HISS gives ZrWSi₂ (space group Imm2) a cell volume per atom of 16.2 Å3/atom.
SevenNet-0 (machine-learned potential) gives Al₂SrBa₂AsP₃ (space group Cm) a cell volume per atom of 27.2 Å3/atom.
GFN1-xTB (tight binding) predicts that Ga₃AlInPAs₄ (space group Cm) has a cell volume per atom of 23.4 Å3/atom.
vdW-DF-C09 predicts that Mo₃TaTi₂ (space group Cmmm) has a cell volume per atom of 15.8 Å3/atom.
GGA-PBEsol gives Ga₂S₅ (space group I4/m) a cell volume per atom of 20.3 Å3/atom.
HSE12s gives Cu₄LaBa (space group P6/mmm) a cell volume per atom of 23.9 Å3/atom.
r²SCAN predicts that AuLiTe (space group F-43m) has a cell volume per atom of 22.3 Å3/atom.
SevenNet-l3i5 (machine-learned potential) predicts that InZn₂N (space group R-3m) has a cell volume per atom of 16.0 Å3/atom.
PET-OMat-S (machine-learned potential) predicts that CSi₇ (space group R3) has a cell volume per atom of 15.9 Å3/atom.
r²SCAN gives Be₄Te₃Se (space group Amm2) a cell volume per atom of 22.3 Å3/atom.
GGA-PBEsol gives alpha-V₂O₅ (-1.5% biaxial strain in the (100) plane) a cell volume per atom of 12.4 Å3/atom. Measurements on unstrained V2O5 (Pmmn) find a volume of 12.65 Å³/atom (diffraction).
SCAN+rVV10 gives Ba3Cd2Sb4 (space group C2/m) a cell volume per atom of 34.6 Å3/atom. When it is measured, the volume is 34.31 Å³/atom (120 K, diffraction).